Computed values

We ran MS2 on ZrSnO$_{3}$ in R$\bar{3}$ and found that its volume per atom is 18.4 A^3/atom.
When LaBi$_{3}$Te$_{6}$ in C2/m is calculated with hybrid DFT (HSE06), the volume per atom is 38.7 A^3/atom.
We ran r2SCAN+rVV10 on Ba2CdTaO6 in Fm-3m and found that its volume per atom is 14.5 A^3/atom.
We ran DFT (r2SCAN) on LiNbIr$_{8}$ in Cm and found that its volume per atom is 14.3 A^3/atom.
When C$_{29}$H$_{4}$ in P$\bar{3}$m1 is calculated with r2SCAN+rVV10, the volume per atom is 8.1 A^3/atom.
We ran r2SCAN+rVV10 on CaNd$_{2}$Te$_{4}$ in I$\bar{4}$2d and found that its volume per atom is 30.9 A^3/atom.
We ran DFT (r2SCAN) on TaB in Cmcm and found that its volume per atom is 11.2 A^3/atom. Experimentally, TaB (Cmcm) has a volume of 11.21 Å³/atom (diffraction).
When KNbO$_{3}$ in R$\bar{3}$ is calculated with r2SCANh, the volume per atom is 15.1 A^3/atom. In the lab, KNbO3 (P4mm) shows a volume of 12.98 Å³/atom (diffraction).
When ScHf$_{3}$B$_{2}$BiS in P3m1 is calculated with DFT (r2SCAN), the volume per atom is 17.8 A^3/atom.
When Cs6SBr in C2/m is calculated with optB86b-vdW, the volume per atom is 71.7 A^3/atom.
When Hf$_{2}$V$_{2}$O$_{9}$ in Cmce is calculated with r2SCAN+U, the volume per atom is 14.4 A^3/atom.
When Lu$_{2}$MoO$_{6}$ in P2/c is calculated with DFT (r2SCAN), the volume per atom is 11.9 A^3/atom.
We ran DFT (r2SCAN) on Li$_{2}$AuTaTe$_{4}$ in P$\bar{4}$2m and found that its volume per atom is 34.0 A^3/atom.
We ran r2SCAN+rVV10 on MgSiXe$_{4}$F$_{14}$ in I4 and found that its volume per atom is 17.4 A^3/atom.
We ran DFT (r2SCAN) on B2 MgTl in Pm-3m and found that its volume per atom is 23.9 A^3/atom. Experimentally, it has a volume of 23.88 Å³/atom (diffraction).
We ran DFT (r2SCAN) on BiBr$_{3}$ in R$\bar{3}$c and found that its volume per atom is 34.6 A^3/atom. Experiment gives BiBr3 (C2/m) a volume of 36.37 Å³/atom (diffraction).